DFT results

| compound | symmetry | case | experimental value | theory | remark | result |
|---|---|---|---|---|---|---|
| normal spinel Mg2TiO4 | Fd-3m | - | Mg2TiO4 (alloy, Fd-3m): highest zone-centre phonon 728 cm⁻¹ (Raman spectroscopy) | PBEsol+D3(BJ) | without LO-TO splitting | highest zone-center phonon 782 cm-1 |
| monoclinic TiSiO4 | No. 13 | under 4 GPa | - | MS2 | doubtful | hole mass (harmonic mean over directions) 1.656 m_e |
| tetragonal ZrGeO4 | No. 125 | - | - | DFT (PBE) | - | density 5.951 g/cm³; mean distance to the nearest neighbour 1.877 Å; lattice constant a 5.176 Å; lattice constant c 4.746 Å; mean distance from the Zr site to its 6 nearest neighbours 2.225 Å |
| orthorhombic GeSiO4 | No. 65 | - | - | PET-MAD-S 1.6 (machine-learned potential) | - | bulk modulus 267 GPa |
| tetragonal SnGa2Ti2Ge | No. 99 | under biaxial strain of -3.6% in the (001) plane | - | DFT (PBE) | - | density of states within about 0.2 eV of the Fermi level 0.514 states/eV per atom |
| rhombohedral GaInPAs | No. 160 | - | - | PET-OMat-S (machine-learned potential) | - | lowest optical phonon at the zone centre (negative if imaginary) 53.94 cm⁻¹ |
| monoclinic ZrO2 | P21/c | -1% uniaxial strain along [001] | - | DFT-LDA | - | energy relative to the unstrained cell 0.683 meV/atom; uniaxial stress, positive in tension -1.558 GPa |
| MgSiO3 | R3c | +3% uniaxial strain along [0001], other dimensions held | - | DFT (PBE) | - | mean distance to the nearest neighbour 1.823 Å; shortest distance from Mg to its first shell of neighbours 2.029 Å; longest distance from Mg to its first shell of neighbours 2.128 Å |
| tetragonal Fe2ZnSr3O6 | No. 123 | - | - | DFT (PBE) | - | formation energy -1.93 eV/atom |
| orthorhombic Ni2PtFe | No. 51 | -1.2% [100] uniaxial strain | - | EAM (force field) | - | volume 11.6 Å³/atom |
| tetragonal Ti2HfSr3O9 | No. 123 | -2.4% [001] uniaxial strain | - | SevenNet-0 (machine-learned potential) | - | energy relative to the unstrained cell 6.862 meV/atom; uniaxial stress, positive in tension -7.322 GPa |
| trigonal Ge2Al2Te5 | No. 164 | - | - | r2SCAN meta-GGA | doubtful: it includes the strain energy of another functional's geometry | formation energy -0.22 eV/atom |